Sr2Au2SSeF2 (P4mm) by r2SCAN (remark: doubtful) -> mean electronic relative permittivity 6.236, long-wavelength refractive index (mean over directions) 2.497
CsPbTlCl<sub>6</sub> (P312, No. 149), under biaxial strain of -1% in the (11-20) plane by PBEsol -> volume 36.7 Å³ per atom
V<sub>2</sub>MoCr (Immm, No. 71) by HSE06 -> calculated band gap 0.00 eV
ilmenite NiTiO<sub>3</sub>, +4.5% uniaxial deformation along [1-100], cell otherwise fixed by rigid-ion Morse (force field) (remark: not the ground state) -> lowest optical phonon at the zone centre (negative if imaginary) 132.9 cm⁻¹
Mg3Hg2Se5 (R3m) by HLE17 -> mean electron effective mass 0.15 electron masses
AgBSe2 (I-42d) by PET-OMAD-S (machine-learned potential) -> lowest optical phonon at the zone centre (negative if imaginary) 16.93 cm⁻¹
BaZnGe (P63/mmc), +0.8% biaxial strain in the (0001) plane by optB88-vdW -> density of states within about 0.2 eV of the Fermi level 0.252 states/eV per atom
HfS<sub>2</sub> (Pa-3, No. 205) by rVV10 -> energy relative to the octahedral (1T) structure 227.4 meV/atom
MoFeCoPb (F-43m) by HSE06 (remark: doubtful) -> volume 15.6 Å³ per atom
Sn<sub>4</sub>GeS<sub>5</sub> (R-3m, No. 166) by PBEsol -> density 5.181 g/cm³, mean distance to the nearest neighbour 2.818 Å, lattice constant a 3.998 Å, lattice constant c 49.17 Å, mean distance from the S site to its 6 nearest neighbours 2.832 Å
AlGaSe<sub>5</sub> (I-4, No. 82) by SCAN+rVV10 (remark: doubtful) -> mean electron effective mass 0.67 electron masses
SnSTe (P-3m1, No. 164) by LDA -> volume 25.5 Å³ per atom
Cu<sub>2</sub>CdSnS<sub>2</sub>Se<sub>2</sub> (C2, No. 5), under biaxial strain of +1.5% in the (001) plane by LDA -> calculated band gap 0.00 eV
Ca<sub>3</sub>BPO<sub>3</sub> (P6<sub>3</sub>/mmc, No. 194) by r2SCAN -> density 2.658 g/cm³, mean distance to the nearest neighbour 1.954 Å, lattice constant a 5.052 Å, lattice constant c 11.87 Å, mean distance from the Ca site to its first shell of neighbours 2.431 Å
Ga<sub>2</sub>At<sub>3</sub> (I4<sub>1</sub>/amd, No. 141), under biaxial strain of +0.75% in the (110) plane by PBEsol (remark: doubtful) -> density of states within about 0.2 eV of the Fermi level 0.134 states/eV per atom
Cd<sub>2</sub>HgZnTe<sub>4</sub> (P3m1, No. 156), [0001], [11-20] shear strain component = +4.5% by HSE06 -> lowest optical phonon at the zone centre (negative if imaginary) 22.13 cm⁻¹
ScAlTa<sub>2</sub>O<sub>8</sub> (Cmmm, No. 65) by MACE-MPA-0 (machine-learned potential) -> formation energy -3.18 eV per atom
Ta2NbMo3 (R-3m) by LDA -> formation energy 0.07 eV per atom
W<sub>2</sub>AlC (P6<sub>3</sub>/mmc, No. 194), at the lattice parameters of Ti<sub>2</sub>AlC by LDA -> density of states within about 0.2 eV of the Fermi level 0.601 states/eV per atom
HfZrN<sub>2</sub> (P6<sub>3</sub>/mmc, No. 194) by LDA+SOC -> density of states within about 0.2 eV of the Fermi level 0.116 states/eV per atom
Pr2Co3CuB4 (C222) by r²SCAN+SOC -> net magnetic moment 0.45 μB per atom
Ti<sub>3</sub>In (P4/mmm, No. 123) by PBEsol+DMFT -> largest lasting moment of a d shell in the paramagnet 0.432 μB, largest instantaneous moment of a d shell 1.704 μB, mass enhancement of the quasiparticles 1.313
Be<sub>2</sub>Mg<sub>3</sub>Se<sub>5</sub> (R3m, No. 160) by rev-vdW-DF2 -> hole mass (harmonic mean over directions) 0.551 m_e
NaAu<sub>3</sub>TiTe<sub>4</sub> (P-43m, No. 215) by AM05+SOC -> calculated band gap 0.56 eV
AlGa<sub>2</sub>PAs<sub>2</sub> (I-4m2, No. 119) by SG4 -> hole mass (harmonic mean over directions) 0.171 m_e
HfTa2Nb3C6 (P4/mmm) by PET-MAD-S 1.6 (machine-learned potential) (remark: without LO-TO splitting) -> highest zone-center phonon frequency 609 cm⁻¹
Mg<sub>3</sub>MoP<sub>4</sub> (Pmn2<sub>1</sub>, No. 31), uniaxial [100] strain of -0.5% by HSE06 -> longest distance from Mg to its first shell of neighbours 2.590 Å, mean transverse strain 0.195 %
TiPt<sub>2</sub>S<sub>2</sub>Se<sub>4</sub> (P3m1, No. 156) by GFN1-xTB (tight binding) (remark: doubtful: it relaxed to a cell whose proportions differ from the given one's by over 8%) -> density of states within about 0.2 eV of the Fermi level 1.161 states/eV per atom
AgCuHgSiS<sub>4</sub> (I-4, No. 82) by HSE06 -> volume 21.0 Å³ per atom
AgBS2 (I-42d), -1% biaxial strain in the (001) plane by r2SCAN -> strain normal to the (001) plane 1.491 %
Sr<sub>5</sub>MgS<sub>6</sub> (C2/m, No. 12) by SevenNet-0 (machine-learned potential) -> volume 26.3 Å³ per atom
trirutile-type MgTa<sub>2</sub>O<sub>6</sub>, uniaxial [110] strain of +1.6% by HSE06 -> calculated smallest direct gap 4.433 eV, energy relative to the unstrained cell 3.287 meV/atom, uniaxial stress, positive in tension 5.715 GPa [expt.: unstrained MgTa2O6 (P42/mnm): band gap 4.28 eV (absorption edge in optical transmission)]